## MgCd3Zn2Se6 in Cm, S substituting for Se (site 4 of 6), 1 in 18
HSE06 results
calculated largest energy gap near the Fermi level: 2.007 eV
calculated HOMO-LUMO energy gap ΔE_HL: 2.007 eV

## In₂SbTe(110) in No. 123, 12.2 Å thick film
MS-B86bl results
electronic DOS in a window of about ±0.2 eV centered on the Fermi energy: 0.373 states/eV per atom

## ordered In₀.₆Ga₀.₄P₀.₈Sb₀.₂ in No. 160
r2SCAN results
heat of formation: -0.30 eV atom⁻¹

## MnCo₄Ge₆ in No. 121
HISS results
electronic DOS in a window of about ±0.4 eV centered on the Fermi energy: 0.197 states/eV per atom
spin polarization P close to the Fermi level: 12.22 %
largest local magnetic moment (spin contribution): 4.569 μB

## Ba2Pd4Zn3Ga in P-4m2, neutral Ga interstitial, 30-atom cell
HSE06 results
electronic DOS in a window of about ±0.4 eV centered on the Fermi energy: 0.374 states/eV per atom

## Ca₂Rh₄AlSi₃ in No. 115, neutral point defect V_Al, 40-atom supercell
r2SCAN results
average outward displacement of the defect's nearest neighbors: -0.305 Å
max. displacement of host atoms: 0.307 Å

## PtNi₄CuAl₆ in No. 99, neutral point defect Pt_Al (next to 6 Al, 2 Cu and 6 Ni), 24-atom cell, chemical potentials of the pure elements
MACE-MPA-0 (machine-learned potential) results
ΔE_f: -0.02 eV

## ZrCoC in P-62m, (10-10) surface, 20.6 Å film
PBEsol results
workfunction: 3.11 eV

## TiW3 in Fm-3m, neutral Ti vacancy, 32-atom cell
r2SCAN results
electronic DOS in a window of about ±0.4 eV centered on the Fermi energy: 0.744 states/eV per atom

## Sc₄PtAu₂Zn in No. 166
PBEsol results
heat of formation: -0.83 eV atom⁻¹

## YZnIn6 in P4/mmm, neutral Zn-on-Y antisite, 32-atom cell
HSE06 results
electronic DOS in a window of about ±0.4 eV centered on the Fermi energy: 0.409 states/eV per atom

## ordered WSe₀.₂₅S₀.₅Te₁.₂₅ in No. 8
rev-vdW-DF2 results
heat of formation: -0.31 eV atom⁻¹

## ZrPt₂S₂Se₄ in No. 8, 2D form, 1 ML
optB88-vdW results
remark: doubtful
E_vac − E_CBM: 4.82 eV

## Li₄Ca₃Si₂N₆ in No. 12, neutral point defect V_Ca (12-fold site), 30-atom supercell
r2SCAN+D3(BJ) results
total spin moment per cell: 2 μB
largest local magnetic moment (spin contribution): 0.192 μB

## Ti₈C₅ in No. 166, point defect Zr_Ti (4-fold site), 12.5% Zr doping
HSE06 results
electronic DOS in a window of about ±0.4 eV centered on the Fermi energy: 0.338 states/eV per atom

## TaAgS₂ in No. 194
PBEsol results
calculated HOMO-LUMO energy gap ΔE_HL: 0.000 eV

## LaYNiCu(110) in No. 216, 9.8 Å thick film
MS1 results
workfunction: 2.73 eV

## Nb₃WMo₂ in No. 65, neutral point defect V_Nb (next to 4 Nb and 4 W), 24-atom supercell
HSE12 results
electronic DOS in a window of about ±0.4 eV centered on the Fermi energy: 0.621 states/eV per atom

## ZrTiCu in I4mm, (110) surface, 8.6 Å film
PBEsol results
calculated band gap E_g: 0.00 eV

## antifluorite potassium polonide(111), 4.8 Å thick film
HSE12 results
calculated smallest direct gap: 2.607 eV

## BaCu2GaS4 in I-42m
r2SCAN results
unit cell dimension a: 6.406 Å
lattice parameter c: 8.226 Å
ρ_calc: 4.550 g/cm^3
average nearest-neighbour interatomic distance: 2.410 Å
shortest interatomic contact: 2.282 Å

## Mo₃Pd₂N(001) in No. 213, 6.8 Å thick film
HSE03 results
electronic DOS in a window of about ±0.2 eV centered on the Fermi energy: 0.570 states/eV per atom

## Sr₂Sn₂Bi in No. 65
HSE06 results
electronic DOS in a window of about ±0.2 eV centered on the Fermi energy: 0.263 states/eV per atom

## PdSiGe2P2 in P1
HSE06 results
cell volume per atom: 18.0 Å³/atom

## ScCuGe in No. 157
r2SCAN results
unit cell dimension a: 6.500 Å
lattice parameter c: 3.960 Å

## La₃Rh₇Au₂ in No. 12, neutral point defect V_Au, 36-atom supercell
r2SCAN results
electronic DOS in a window of about ±0.4 eV centered on the Fermi energy: 0.772 states/eV per atom

## silver vanadium oxide (Ag₂V₄O₁₁) in No. 2, point defect Zr_V (site 2 of 2), substitution level 1/8
DD-r2SCANH results
remark: doubtful: the cells may differ in a second way, such as a distortion that only some of them made, so their differences needn't come from the stated change
calculated largest energy gap near the Fermi level: 2.304 eV
calculated HOMO-LUMO energy gap ΔE_HL: 2.304 eV
experiment: Ag2V4O11 (C2/m): band gap = 2.0 eV (nanostructure, diffuse reflectance)

## NaHgSe in No. 12
HSE06 results
shortest interatomic contact: 2.492 Å

## AgAsO₃ in No. 12
PBEsol results
wavenumber of the lowest-lying optical phonon at the Brillouin zone centre (negative if imaginary): 55.85 cm^-1

## Ge₂Si(110) in No. 36, H-terminated 11.8 Å slab
TASK results
E_vac − E_CBM: 2.90 eV

## Sr₂Ag₂In(100) in No. 15, 20.5 Å thick film
PBEsol results
workfunction: 2.52 eV

## SrLaAgSe₃ in No. 63, neutral point defect Hᵢ, 36-atom cell, chemical potentials of the pure elements
revTPSS results
remark: doubtful: it includes the strain energy of another functional's geometry
ΔE_f: 1.92 eV